Computed values

When La8PbGe5 in I-4, tetragonal is calculated with DFT (r2SCAN), the atomic volume is 31 Å³/atom. When Sr2PdSn6 in Cmce is calculated with DFT (r2SCAN), the atomic volume is 29 Å³/atom. We ran DFT (r2SCAN) on Sc6Sn2O in P-3m1, trigonal and found that its atomic volume is 20 Å³/atom. We ran DFT (PBEsol) on NaCl-type lanthanum monotelluride and found that its atomic volume is 33 Å³/atom. Measurements on it find a volume of 33.22 Å³/atom (diffraction). We ran DFT (r2SCAN) on BaTaO3 in Pm-3m, cubic and found that its atomic volume is 14 Å³/atom. When RbInO2 in R-3m, rhombohedral is calculated with DFT (r2SCAN), the atomic volume is 16 Å³/atom. We ran DFT (r2SCAN) on Ba3Ta4O12 in Im-3m, cubic and found that its atomic volume is 14 Å³/atom. When CdIn3 in P63/mmc is calculated with DFT (r2SCAN), the atomic volume is 26 Å³/atom. We ran r2SCAN0 on scandium orthoaluminate perovskite and found that its atomic volume is 9 Å³/atom. Measurements on it find a volume of 9.30 Å³/atom (293 K, diffraction). We ran DFT (r2SCAN) on Ir2B in P63/mmc and found that its atomic volume is 12 Å³/atom. When CrGe2 in I4/mmm, tetragonal is calculated with DFT (PBEsol), the atomic volume is 13 Å³/atom. When m-zirconium oxide is calculated with DFT (r2SCAN), the atomic volume is 12 Å³/atom. Experiment gives it a volume of 11.70 Å³/atom (diffraction). When Mg2Ir5GeB2 in P4/mbm, tetragonal is calculated with DFT (r2SCAN), the atomic volume is 13 Å³/atom. When La3AlGe in Fmmm, orthorhombic is calculated with DFT (r2SCAN), the atomic volume is 29 Å³/atom. We ran DFT (r2SCAN) on B2 TiFe and found that its atomic volume is 13 Å³/atom. When it is measured, the volume is 13.18 Å³/atom (diffraction). We ran DFT (r2SCAN) on Mo2NiP in C2/m, monoclinic and found that its atomic volume is 13 Å³/atom.